DFT results

* PdNi4 (C2/m), (100) surface, 3.6 Å film: rMS-RPBEl calculated electronic band gap 0.0 eV
* Y5LuRu4Ni2 (I4/mmm): hybrid DFT (HSE06) calculated electronic band gap 0.0 eV
* Ta4Nb3 (R-3m), (0001) surface, 6.6 Å film: hybrid DFT (HSE06) calculated electronic band gap 0.0 eV
* Si4SOSe6 (Cm): PBEsol0 calculated electronic band gap 3.7 eV
* TaW2SnS8 (Cm), sheet, 2 layers: HSE06+D3(BJ) calculated electronic band gap 0.0 eV
* Mg$_4$In$_3$Ga$_2$, film, in (110) orientation,, about 8 Å thick (on the ordered crystal's own axes), with Cd for the outermost In: MS1 calculated electronic band gap 0.0 eV
* CrRu$_3$ (Imm2, orthorhombic): TASK calculated electronic band gap 0.0 eV
* MoRu$_2$Co (P$\bar{6}$m2, hexagonal): HISS calculated electronic band gap 0.0 eV
* ScAu8Ga2 (C2/m), (001) surface, 13.0 Å film: hybrid DFT (HSE06) calculated electronic band gap 0.0 eV
* ordered Zr$_{0.2}$Ti$_{0.8}$(001) (I4/m, tetragonal), 8.3 Å film: HSEsol calculated electronic band gap 0.0 eV
* AgCdAlTe3 (Cm), (010) surface, 8.9 Å film: hybrid DFT (HSE06) calculated electronic band gap 2.4 eV
* Nb2WTiO8 (Cmmm), (010) surface, 10.3 Å film: hybrid DFT (HSE06) calculated electronic band gap 0.0 eV
* Ca2Rh (I4/mcm): TM calculated electronic band gap 0.0 eV
* CuBSSe(010) (Cc, monoclinic), 10.8 Å film: HISS calculated electronic band gap 2.7 eV
* SrSbO$_2$Cl(100) (Cmcm, orthorhombic), 11.3 Å film: DFT (LDA) calculated electronic band gap 1.8 eV
* uranium dibismuthide (UBi$_2$) (P4/nmm, tetragonal): rMS-RPBEl (remark: not the ground state) calculated electronic band gap 0.0 eV [experimental value: band gap 0 eV (a metal, no gap)]
* W$_2$Al$_5$(100) (P4/mbm, tetragonal), 4.6 Å film: DFT (r2SCAN) calculated electronic band gap 0.0 eV
* Pd3PtZn2 (P4/mmm): WC calculated electronic band gap 0.0 eV
* MgZn$_5$Sc$_3$As$_6$ (R3, rhombohedral): DFT (r2SCAN) calculated electronic band gap 0.0 eV
* Mn2Fe (C2/c), (001) surface, 9.8 Å film: DFT-PBEsol calculated electronic band gap 0.0 eV
* M-type gadolinium tantalate: hybrid DFT (HSE06) calculated electronic band gap 5.7 eV
* BaCuAs(001) (P2$_1$3, cubic), 6.6 Å film: HSEsol calculated electronic band gap 1.2 eV
* CoPt$_7$Ge$_4$ (Pm, monoclinic): SOGGA calculated electronic band gap 0.0 eV
* Pd$_2$CuIn$_4$(10$\bar{1}$1) (R$\bar{3}$m, rhombohedral), 10.9 Å film: r2SCAN+SOC calculated electronic band gap 0.0 eV
* ordered Hf$_{0.5}$Zr$_{1.5}$N(010) (Amm2, orthorhombic), 15.2 Å film: r2SCAN+SOC calculated electronic band gap 0.0 eV
* Cs$_2$RbGaF$_6$(110) (Fm$\bar{3}$m, cubic), 9.7 Å film: r2SCAN+rVV10+SOC calculated electronic band gap 5.9 eV
* rubidium hexafluorohafnate (Rb$_2$HfF$_6$) (P$\bar{3}$m1, trigonal), (11$\bar{2}$0) face, 6.1 Å film: N12-SX calculated electronic band gap 8.0 eV
* HfSn$_2$Se$_6$ (R$\bar{3}$, rhombohedral), two-dimensional structure, 1 layer: rVV10 calculated electronic band gap 0.2 eV
* copper germanium sulfide (Cu$_2$GeS$_3$) (Cmc2$_1$, orthorhombic), (110) face, 11.1 Å film: HISS calculated electronic band gap 2.5 eV [experimental value: bulk Cu2GeS3 (Cc): band gap 1.59 eV (exciton photoluminescence)]
* Cs2BaI4 (C2/m), (010) surface, 7.6 Å film: hybrid DFT (HSE06) calculated electronic band gap 4.0 eV
* Zn4SeSTe2 (I-4): hybrid DFT (HSE06) calculated electronic band gap 2.3 eV
* LaCu2P2 (I4/mmm), (100) surface, 7.7 Å film: MVS calculated electronic band gap 0.0 eV